MgSiCSe in R3m, rhombohedral
functional: DFT (PBEsol)
mass per unit volume: 3.235 g/cc
average nearest-neighbor distance ⟨dNN⟩: 2.015 Å
lattice parameter a: 3.657 Å
c-axis lattice parameter: 19.07 Å

MgCu4S5 in R3m, rhombohedral
functional: DFT (PBE)
mass per unit volume: 3.877 g/cc
average nearest-neighbor distance ⟨dNN⟩: 2.281 Å
lattice parameter a: 3.735 Å
c-axis lattice parameter: 46.66 Å
Cu-site bond length averaged over the 4 nearest neighbours: 2.279 Å

wurtzite CuCl
functional: DFT (PBE)
mass per unit volume: 4.114 g/cc
average nearest-neighbor distance ⟨dNN⟩: 2.334 Å
lattice parameter a: 3.821 Å
c-axis lattice parameter: 6.321 Å
Cl-site bond length averaged over the 4 nearest neighbours: 2.350 Å
lab value: a = 3.91, c = 6.42 Å (wurtzite, 298 K); CuCl (phase not stated): density = 4.14 g/cm³ (cubic crystals)

VP in Fm-3m, cubic
functional: DFT (PBE)
remark: doubtful
mass per unit volume: 4.885 g/cc
average nearest-neighbor distance ⟨dNN⟩: 2.406 Å
lattice parameter a: 4.811 Å
P-site bond length averaged over the 6 nearest neighbours: 2.406 Å
lab value: VP (hexagonal, P63/mmc): density = 5 g/cm³ (theoretical density)

SiPd in P6_3/mmc, hexagonal
functional: DFT (PBEsol)
mass per unit volume: 7.265 g/cc
average nearest-neighbor distance ⟨dNN⟩: 2.493 Å
lattice parameter a: 3.650 Å
c-axis lattice parameter: 5.331 Å
Pd-site bond length averaged over the 6 nearest neighbours: 2.493 Å
lab value: SiPd (MnP type, Pnma): density = 7.693 g/cm³ (X-ray density)

ordered Hf0.75Ti0.25Se2 in Cmmm, orthorhombic
functional: DFT (PBEsol)
mass per unit volume: 7.747 g/cc
average nearest-neighbor distance ⟨dNN⟩: 2.691 Å
lattice parameter a: 8.165 Å
b: 13.08 Å
c-axis lattice parameter: 4.877 Å
average distance from the Se site to its first coordination shell: 3.009 Å

HgCdS2 in P3m1
functional: DFT (PBE)
mass per unit volume: 5.912 g/cc
average nearest-neighbor distance ⟨dNN⟩: 2.575 Å
lattice parameter a: 4.220 Å
c-axis lattice parameter: 6.870 Å
Cd-site bond length averaged over the 4 nearest neighbours: 2.569 Å

MoAlN2 in P4/mmm, tetragonal
functional: DFT (PBEsol)
mass per unit volume: 6.687 g/cc
average nearest-neighbor distance ⟨dNN⟩: 2.079 Å
lattice parameter a: 2.940 Å
c-axis lattice parameter: 4.336 Å
Al-site bond length averaged over the 6 nearest neighbours: 2.109 Å

ZrV4N5 in R-3m
functional: DFT (PBE)
mass per unit volume: 6.449 g/cc
average nearest-neighbor distance ⟨dNN⟩: 2.087 Å
lattice parameter a: 2.996 Å
c-axis lattice parameter: 36.29 Å
V-site bond length averaged over the 6 nearest neighbours: 2.081 Å

Sr2CdMoS6 in I4/m
functional: DFT (PBEsol)
mass per unit volume: 4.355 g/cc
average nearest-neighbor distance ⟨dNN⟩: 2.521 Å
lattice parameter a: 6.443 Å
c-axis lattice parameter: 10.58 Å
Mo-site bond length averaged over the 6 nearest neighbours: 2.391 Å

ordered Ba0.5Sr0.5H2 in P4/mmm, tetragonal
functional: DFT (PBEsol)
mass per unit volume: 3.451 g/cc
average nearest-neighbor distance ⟨dNN⟩: 2.581 Å
lattice parameter a: 4.254 Å
c-axis lattice parameter: 6.088 Å
H-site bond length averaged over the 10 nearest neighbours: 2.859 Å

IrNiSi in F-43m
functional: DFT (PBEsol)
mass per unit volume: 11.20 g/cc
average nearest-neighbor distance ⟨dNN⟩: 2.377 Å
lattice parameter a: 5.490 Å
Ir-site bond length averaged over the 4 nearest neighbours: 2.377 Å

ordered PbS0.5Se0.5 in R-3m, rhombohedral
functional: r2SCAN meta-GGA
mass per unit volume: 7.780 g/cc
average nearest-neighbor distance ⟨dNN⟩: 3.020 Å
lattice parameter a: 4.297 Å
c-axis lattice parameter: 21.04 Å
closest interatomic contact involving lead: 3.001 Å

YAlPAs in R3m
functional: DFT-LDA
mass per unit volume: 3.626 g/cc
average nearest-neighbor distance ⟨dNN⟩: 2.496 Å
lattice parameter a: 4.039 Å
c-axis lattice parameter: 21.57 Å
Y-site bond length averaged over the 4 nearest neighbours: 2.689 Å

B3 HfN
functional: DFT (PBEsol)
mass per unit volume: 11.14 g/cc
average nearest-neighbor distance ⟨dNN⟩: 2.105 Å
lattice parameter a: 4.860 Å
closest interatomic contact involving hafnium: 2.105 Å
lab value: HfN (NaCl type, Fm-3m): density = 13.8 g/cm³ (X-ray density)

K2TiF6 in P-3m1
functional: r2SCAN meta-GGA
mass per unit volume: 3.090 g/cc
average nearest-neighbor distance ⟨dNN⟩: 2.077 Å
lattice parameter a: 5.699 Å
c-axis lattice parameter: 4.586 Å
K-site bond length averaged over the 12 nearest neighbours: 2.871 Å
lab value: density = 3.012 g/cm³ (trigonal), a = 5.715, c = 4.656 Å (trigonal)

SiSnO4 in P-4m2
functional: DFT (PBEsol)
mass per unit volume: 5.517 g/cc
average nearest-neighbor distance ⟨dNN⟩: 1.840 Å
lattice parameter a: 3.219 Å
Si-site bond length averaged over the 4 nearest neighbours: 1.744 Å

Li3Cl2Br in P-6m2
functional: DFT (PBE)
mass per unit volume: 2.542 g/cc
average nearest-neighbor distance ⟨dNN⟩: 2.628 Å
lattice parameter a: 3.676 Å
c-axis lattice parameter: 9.580 Å
Li-site bond length averaged over the 6 nearest neighbours: 2.657 Å

KBiO2 in R-3m
functional: DFT (PBEsol)
mass per unit volume: 6.765 g/cc
average nearest-neighbor distance ⟨dNN⟩: 2.510 Å
lattice parameter a: 3.575 Å
c-axis lattice parameter: 18.64 Å
K-site bond length averaged over the 6 nearest neighbours: 2.757 Å

ordered InP0.25As0.5Sb0.25 in R3m, rhombohedral
functional: DFT (PBEsol)
mass per unit volume: 5.444 g/cc
average nearest-neighbor distance ⟨dNN⟩: 2.625 Å
lattice parameter a: 4.343 Å
c-axis lattice parameter: 42.69 Å
In-site bond length averaged over the 4 nearest neighbours: 2.664 Å

FeAl in Pm-3m, +2% uniaxial strain along [001]
functional: DFT (PBEsol)
mass per unit volume: 5.927 g/cc
average nearest-neighbor distance ⟨dNN⟩: 2.471 Å
shortest Al–neighbor distance in the first coordination shell: 2.471 Å
largest Al–ligand distance in the first coordination shell: 2.471 Å
mean lateral strain ε_lat: -0.653 %
lab value: unstrained FeAl (Pm-3m): density = 5.56 g/cm³

NaCl-type SnS
functional: DFT (PBEsol)
mass per unit volume: 5.281 g/cc
average nearest-neighbor distance ⟨dNN⟩: 2.873 Å
lattice parameter a: 5.745 Å
closest interatomic contact involving tin: 2.873 Å
lab value: a = 5.8 Å (diffraction); SnS (orthorhombic, Pnma): density = 5.22 g/cm³ (298 K)

Ta3Se8 in R-3, rhombohedral
functional: DFT (PBEsol)
mass per unit volume: 7.598 g/cc
average nearest-neighbor distance ⟨dNN⟩: 2.518 Å
lattice parameter a: 9.127 Å
c-axis lattice parameter: 10.67 Å
Ta-site bond length averaged over the 6 nearest neighbours: 2.564 Å

ordered Sn0.5Ge0.5 in P6_3/mmc, hexagonal
functional: r2SCAN meta-GGA
mass per unit volume: 6.597 g/cc
average nearest-neighbor distance ⟨dNN⟩: 2.890 Å
lattice parameter a: 4.006 Å
c-axis lattice parameter: 6.932 Å
closest interatomic contact involving tin: 2.890 Å

ordered HgS0.5Se0.5 in Cm, monoclinic
functional: r2SCAN meta-GGA
mass per unit volume: 7.620 g/cc
average nearest-neighbor distance ⟨dNN⟩: 2.601 Å
lattice parameter a: 15.86 Å
b: 4.286 Å
c-axis lattice parameter: 7.429 Å
angle between the a and c axes of the conventional cell: 117.9 deg

Fe2Co3Pt3 in P-4m2, tetragonal
functional: DFT (PBE)
mass per unit volume: 13.83 g/cc
average nearest-neighbor distance ⟨dNN⟩: 2.606 Å
lattice parameter a: 3.743 Å
c-axis lattice parameter: 7.492 Å
Pt-site bond length averaged over the 12 nearest neighbours: 2.660 Å

BiSbO4 in P-4m2
functional: DFT (PBE)
mass per unit volume: 8.220 g/cc
average nearest-neighbor distance ⟨dNN⟩: 2.182 Å
lattice parameter a: 3.689 Å
c-axis lattice parameter: 5.859 Å
Sb-site bond length averaged over the 4 nearest neighbours: 2.080 Å

GeBiGaSe4 in I-4m2, tetragonal
functional: DFT (PBE)
mass per unit volume: 6.219 g/cc
average nearest-neighbor distance ⟨dNN⟩: 2.739 Å
lattice parameter a: 5.719 Å
c-axis lattice parameter: 10.89 Å
Ga-site bond length averaged over the 6 nearest neighbours: 2.767 Å

BaSrTi2O6 in Fm-3m, -2.4% biaxial strain in the (110) plane
functional: DFT-LDA
mass per unit volume: 6.001 g/cc
average nearest-neighbor distance ⟨dNN⟩: 2.080 Å
shortest Ti–neighbor distance in the first coordination shell: 1.906 Å
largest Ti–ligand distance in the first coordination shell: 1.945 Å
ε⊥ (normal to the (110) plane): 1.573 %

ScP2S4Br in P4/mmm, tetragonal
functional: r2SCAN meta-GGA
mass per unit volume: 2.792 g/cc
average nearest-neighbor distance ⟨dNN⟩: 2.391 Å
lattice parameter a: 4.454 Å
c-axis lattice parameter: 9.447 Å
Br-site bond length averaged over the 2 nearest neighbours: 2.496 Å

AlF3 in Pm-3m, cubic, (001) plane strained biaxially by -1%
functional: r2SCAN meta-GGA
mass per unit volume: 3.061 g/cc
average nearest-neighbor distance ⟨dNN⟩: 1.784 Å
shortest F–neighbor distance in the first coordination shell: 1.778 Å
largest F–ligand distance in the first coordination shell: 1.801 Å
ε⊥ (normal to the (001) plane): 0.270 %
lab value: unstrained AlF3 (R-3c): density = 3.197 g/cm³ (293 K)

NiAuIn in P3m1, trigonal
functional: DFT (PBEsol)
mass per unit volume: 12.91 g/cc
average nearest-neighbor distance ⟨dNN⟩: 2.652 Å
lattice parameter a: 4.446 Å
c-axis lattice parameter: 5.567 Å
Au-site bond length averaged over the 14 nearest neighbours: 2.946 Å